Computed values

Task: estimate the r²SCAN+rVV10 result for ilmenite TiNiO3 in R-3 (remark: not the ground state).
Answer: volume 9.9 Å³ per atom
Experimentally, it has a volume of 10.08 Å³/atom (diffraction).

Q: What does GGA-PBEsol give for tetragonal intermetallic VNi6In in P4/mmm?
A: The volume is 11.6 Å³ per atom.

Task: estimate the PET-OMAD-S (machine-learned potential) result for Lu10CuAu in I4/mmm.
Answer: volume 24.9 Å³ per atom

Q: What does AM05 give for cubic palladium ruthenium silicide (Pd3RuSi8) in Pm-3m?
A: The volume is 15.3 Å³ per atom.

Task: estimate the HSE06 hybrid DFT result for CuNbO3 in C2/m.
Answer: volume 14.0 Å³ per atom
When it is measured, the volume is 13.54 Å³/atom (diffraction).

Task: estimate the GGA-PBEsol result for MgScNO in P4/mmm (at 2.5 GPa).
Answer: volume 10.3 Å³ per atom

Task: estimate the DFT-LDA result for Cu2CdHfSe2Te2 in Fmm2 (+1% biaxial strain in the (001) plane).
Answer: volume 25.4 Å³ per atom

Task: estimate the r²SCAN+rVV10 result for TiMn2O6 in P-31m (remark: not the ground state).
Answer: volume 9.4 Å³ per atom

Task: estimate the HSE06 hybrid DFT result for tetragonal intermetallic Cu8Ag in I4/mmm.
Answer: volume 12.6 Å³ per atom

Task: estimate the MACE-MPA-0 (machine-learned potential) result for CdHgSTe in R3m (-1.2% biaxial strain in the (10-10) plane).
Answer: volume 31.3 Å³ per atom

Q: What does GGA-PBEsol give for cubic sodium potassium sulfide (NaKS) in F-43m?
A: The volume is 28.3 Å³ per atom.

Task: estimate the mBEEF result for tetragonal intermetallic TiPd in P4/mmm.
Answer: volume 15.5 Å³ per atom
As measured, TiPd (Pm-3m) has a volume of 16.08 Å³/atom (diffraction).

Q: What does PET-OMAD-S (machine-learned potential) give for orthorhombic tantalum niobium titanium nitride (TaNbTiN3) in Amm2?
A: The volume is 10.3 Å³ per atom.

Task: estimate the GGA-PBEsol result for tetragonal MgLa2SiO6 in I4/m (-2.4% biaxial strain parallel to (001)).
Answer: volume 10.6 Å³ per atom

Task: estimate the SCAN+rVV10 result for CsLi2SeCl in I4mm.
Answer: volume 25.1 Å³ per atom

Task: estimate the r2SCAN meta-GGA result for trigonal CsPdO6I in P312.
Answer: volume 17.6 Å³ per atom

Task: estimate the DFT-LDA result for cubic Mg4SiGeO8 in F-43m.
Answer: volume 9.4 Å³ per atom

Task: estimate the r²SCAN+SOC result for trigonal rubidium cadmium thallium chloride (RbCdTlCl6) in P312.
Answer: volume 32.4 Å³ per atom

Q: What does PET-OMAD-S (machine-learned potential) give for Cd2SnS2Te in P3m1?
A: The volume is 30.4 Å³ per atom.

Task: estimate the r²SCAN+D4 result for rhombohedral ordered Mg0.5Cd0.5O in R-3m.
Answer: volume 11.1 Å³ per atom

Q: What does optB88-vdW give for monoclinic NbSe2Cl2 in C2/m?
A: The volume is 24.0 Å³ per atom.
In the lab, NbSe2Cl2 (P-1) shows a volume of 23.68 Å³/atom (diffraction).

Task: estimate the PET-OMAD-S (machine-learned potential) result for tetragonal AlSi5Mo2Ru4 in I4/mmm.
Answer: volume 12.8 Å³ per atom

Task: estimate the GGA-PBEsol result for cubic intermetallic WMoNiAl in F-43m.
Answer: volume 14.0 Å³ per atom

Task: estimate the GGA-PBEsol result for trigonal sodium silver platinum bromide (NaAgPtBr6) in P312.
Answer: volume 28.9 Å³ per atom

Task: estimate the HISS result for Sr2Ru4SiGe3 in Amm2.
Answer: volume 18.8 Å³ per atom

Q: What does GGA-PBEsol give for monoclinic HgInSbS in Cm?
A: The volume is 30.2 Å³ per atom.

Q: What does HSE06 hybrid DFT give for tetragonal CsKRb2Mg4Bi4 in I4mm?
A: The volume is 36.4 Å³ per atom.

Task: estimate the AM05 result for rhombohedral calcium zirconium nitride (CaZrN2) in R-3m (-0.5% biaxial strain parallel to (0001)).
Answer: volume 12.9 Å³ per atom

Q: What does GGA-PBEsol give for δ-AuSn in P63/mmc?
A: The volume is 22.5 Å³ per atom.
When it is measured, the volume is 22.35 Å³/atom (diffraction).

Task: estimate the PET-OMAD-S+D3(BJ) (machine-learned potential) result for rhombohedral Ga4AlAs3Sb2 in R3m (-1.2% biaxial strain parallel to (10-10)).
Answer: volume 23.8 Å³ per atom

Q: What does rVV10 give for monoclinic WOBr3 in C2/m (ε_[100] = -2%, uniaxial)?
A: The volume is 24.8 Å³ per atom.

Task: estimate the DFT-LDA result for trigonal rubidium cadmium bismuth iodide (RbCdBiI6) in P312 (remark: doubtful: it relaxed to a cell whose proportions differ from the given one's by over 8%).
Answer: volume 42.0 Å³ per atom